## hexagonal diamond Sn in P63/mmc
PET-MAD-S 1.6 (machine-learned potential) results
volume per atom: 36 Å³ per atom
experimental value: Sn (I41/amd): volume = 27.05 Å³/atom (diffraction)

## ordered Sn0.125Ge0.25Si0.625 in Pmm2, biaxially strained by -2.4% in the (100) plane
r2SCAN results
volume per atom: 22 Å³ per atom

## GaAlB3N5 in R3m
PBEsol results
remark: without LO-TO splitting
top zone-centre optical mode: 1216 1/cm

## V4MoW3 in Fmmm
r²SCAN+SOC results
density of states N(E) averaged over approximately EF ± 0.4 eV: 0.916 states/eV per atom
formation energy referenced to the Cmmm phases of VMo and VW: 1.214 meV per atom